Computed values

At the DFT-r2SCAN level, Cr₂S₃ (space group R3̄) (using the Cr₂Se₃ cell parameters) shows a magnetic moment of 1.20 Bohr magnetons per atom.
At the DFT-r2SCAN level, K2ZrO3 (space group Pnma) (+6.75% shear strain between [001] and [010]) shows an average nearest-neighbor distance of 2.218 Å, a shortest O–X distance (X in the first shell) of 1.910 Å and a maximum distance from O to its first-shell neighbors of 2.114 Å.
According to PET-OMat-S (machine-learned potential), cubic RuTe₂ has a lowest Γ-point phonon frequency excluding acoustic modes (imaginary reported as negative) of 92.20 cm⁻¹.
At the DFT-r2SCAN level, SnSi₄C₂Ge₃ (space group Cm) (+2% (001) biaxial strain) shows a maximum distance from Si to its first-shell neighbors of 2.114 Å and an out-of-plane strain ε⊥ for the (001) orientation of -1.111 %.
At the DFT-PBEsol level, W₂MoO₉ (space group Cmmm) ([010] axis strained uniaxially by +1.2%) (remark: doubtful: the gap is so narrow that the bands may be inverted) shows an orientationally averaged effective hole mass (harmonic average) of 1.850 m_e.
According to PBEsol+D3(BJ), SiO2 (space group P6322) has a calculated band-gap energy of 5.86 eV. When SiO2 (amorphous, fused silica) is measured, the band gap is 8.9 eV.
At the rev-vdW-DF2 level, C (space group R3̄m) (-2% (0001) biaxial strain) shows an atomic volume of 8.5 Å3/atom. Experimentally, unstrained C (Fd-3m) has a volume of 5.67 Å³/atom (diffraction).
At the DFT-PBEsol level, HfTiV₂O₈ (space group P2) (pressure: 1.5 GPa) shows an atomic volume of 11.5 Å3/atom.
According to DFT (LDA), Ta₂TiRuO₈ (space group P2/m) has an average DOS within approximately ±0.4 eV of the Fermi level of 0.459 states/eV per atom.
At the DFT (LDA) level, Al₇P₆As (space group R3m) shows a ΔEf of -0.58 eV atom⁻¹.
According to DFT-PBE, RuIr₄Co₃ (space group P2) (shear strain of +4.5% between the [001] and [010] directions) has an average DOS within approximately ±0.2 eV of the Fermi level of 1.378 states/eV per atom, a spin polarisation in the vicinity of the Fermi level of -1.66 % and a max. atomic spin moment ms of 1.454 μ_B.
According to DFT-PBE, BAl₃PSbAs₂ (space group Amm2) has a theoretical density of 3.763 g/cm3, an average nearest-neighbor distance of 2.277 Å, an a-axis length of 3.927 Å, a b-axis length of 7.886 Å, a unit cell dimension c of 11.24 Å and a mean bond length between the B site and its 4 nearest neighbours of 2.253 Å.
According to r2SCAN+D3(BJ), SnGeO₃ (space group C2/m) ((001) plane strained biaxially by +1.5%, remaining dimensions unchanged) has an average nearest-neighbor distance of 1.931 Å, a shortest Sn–X distance (X in the first shell) of 2.108 Å and a maximum distance from Sn to its first-shell neighbors of 2.136 Å.
According to SevenNet-l3i5 (machine-learned potential), Ge₄S₇Se (space group R3m) has a GH of 24.10 GPa, a Young's modulus (Voigt–Reuss–Hill average) of 61.41 GPa, a C11 of 82.11 GPa, a C12 of 26.87 GPa, a C13 of 23.52 GPa and a C33 of 95.68 GPa.
At the DFT-PBE level, KTiPCl (space group R3m) shows a Fermi-surface average of vF of 0.999 10⁵ m/s and a max. atomic spin moment ms of 0.671 μ_B.
At the DFT-PBEsol level, Tl (space group Fm3̄m) (shear strain of +3% between the [001] and [110] directions) shows an average nearest-neighbor distance of 3.373 Å, a shortest Tl–X distance (X in the first shell) of 3.373 Å and a maximum distance from Tl to its first-shell neighbors of 3.445 Å.
At the DFT-PBE level, BaLiTeF (space group P4/nmm) shows a calculated smallest valence-to-conduction band gap at the same k-point of 2.633 eV.
At the DFT-PBEsol level, ScInAlN3 (space group P3m1) (+1% biaxial strain in the (0001) plane) shows a total (electronic + ionic) dielectric constant of 36.4.
At the PET-MAD-S 1.6 (machine-learned potential) level, HgZnS₂ (space group P6₃mc) shows an atomic volume of 22.7 Å3/atom.
At the PET-OMAD-S (machine-learned potential) level, Hg₃Zn₃SSe₅ (space group P3m1) shows a ΔEf of -0.42 eV atom⁻¹.
At the PET-OMat-S (machine-learned potential) level, NiAuGe₂ (space group Pmn2₁) shows an atomic volume of 17.1 Å3/atom.
At the SCAN level, trigonal Se (pressure: 1.5 GPa) (remark: doubtful: it includes the strain energy of another functional's geometry) shows a relative enthalpy ΔH vs. the P3121 polymorph of -0.130 meV/atom.
At the rev-vdW-DF2 level, Pt₄S₃Se₅ (space group P3m1) (+2.4% (0001) biaxial strain) shows an average DOS within approximately ±0.4 eV of the Fermi level of 0.267 states/eV per atom, a strain energy of 12.46 meV/atom and an average in-plane stress (tensile positive) of 4.260 GPa.
At the r2SCAN+D4 level, GdCuAs₂ (space group P4/nmm) shows an average DOS within approximately ±0.2 eV of the Fermi level of 0.221 states/eV per atom and a max. atomic spin moment ms of 7.023 μ_B.
At the DFT-PBE level, Pb₂ZrTiO₆ (space group P4mm) ((001) plane strained biaxially by -3%, remaining dimensions unchanged) shows an average nearest-neighbor distance of 2.022 Å, a shortest O–X distance (X in the first shell) of 1.757 Å and a maximum distance from O to its first-shell neighbors of 2.057 Å.
According to DFT-PBE, Ca₂SbF (space group P4/mmm) has an atomic volume of 25.3 Å3/atom.
At the DFT-PBE level, In₃ScO₆ (space group R3) (using the In₃AlO₆ cell parameters) shows an average electron effective mass of 0.29 m_e.
At the DFT-r2SCAN level, AlB₃P₄ (space group P6̄m2) shows an orientationally averaged effective hole mass (harmonic average) of 0.560 m_e.
According to DFT (LDA), Mn₃Co₃Pt₂ (space group P4mm) (+2.4% axial strain along [110] at fixed cross-section) (remark: not the ground state) has a magnetic moment of 2.04 Bohr magnetons per atom.
According to DFT-r2SCAN, GeSn₂ (space group P3̄m1) (pressure: 4.5 GPa) has an atomic volume of 28.8 Å3/atom.
According to PET-OMat-S (machine-learned potential), Li₂CoCuO₄ (space group I4̄m2) has an atomic volume of 8.6 Å3/atom.
At the DFT-PBE level, LaFeO₃ (space group Imma) (remark: doubtful) shows an atomic volume of 12.0 Å3/atom. In the lab, LaFeO3 (Pnma) shows a volume of 12.10 Å³/atom (50 K, diffraction).